Simulation summary

LiNbO3-type magnesium titanate (space group R3c), +0.75% uniaxial strain along [1-100] by SevenNet-0 (machine-learned potential) => atomic volume 10.6 Å³/atom; vs observed: unstrained MgTiO3 (R-3): volume 10.26 Å³/atom (diffraction)
C20H20AsF6O4S12 (space group P-1), at 3 GPa by HSE06+D3(BJ) => atomic volume 10.2 Å³/atom; vs observed: C20H20AsF6O4S12 (P-1) at ambient pressure: volume 12.47 Å³/atom (293 K, diffraction)
Ti5W3CN3 (space group Imm2), at 2 GPa by SevenNet-l3i5 (machine-learned potential) => atomic volume 12.3 Å³/atom
IrCoFe6Ti8 (space group I4/mmm) by r2SCAN (remark: doubtful) => ΔEf -0.37 eV/atom
GaZnAg2Y4 (space group R-3m) by HSE06 => ΔEf -0.46 eV/atom
VCoSrBaO6 (space group F-43m) by AM05 (remark: doubtful: the gap is so narrow that the bands may be crossed or inverted) => computed Eg^dir 0.071 eV
NbBaP2 (space group R-3m) by PET-OMat-S (machine-learned potential) => lowest zone-centre optic mode frequency (negative when imaginary) 77.68 cm-1
elpasolite CrKCs2F6 by LDA+U => net magnetization 0.30 μB/atom